DFT results

crystal	space group	system	observed	method	result
HfTa2Nb3N6	Pm	Zr substituting for Nb (site 1 of 3), 1 in 6	-	DFT-r2SCAN	ΔE<sub>sub</sub> -1.11 eV
fcc scandium	-	-	Sc (P63/mmc): longitudinal speed of sound = 5.57 km/s (polycrystal, transducer transit time), transverse speed of sound = 3.07 km/s, Debye temperature = 346 K (calorimetric, low-temperature limit); Sc (hcp, α, P63/mmc): Poisson's ratio = 0.279 (298 K)	DFT (LDA)	Voigt-Reuss-Hill Poisson ratio ν<sub>VRH</sub> 0.300; longitudinal acoustic velocity (polycrystalline average) 5.335 km/s; polycrystalline transverse sound velocity 2.851 km/s; Θ<sub>D</sub> (elastic) 336.8 K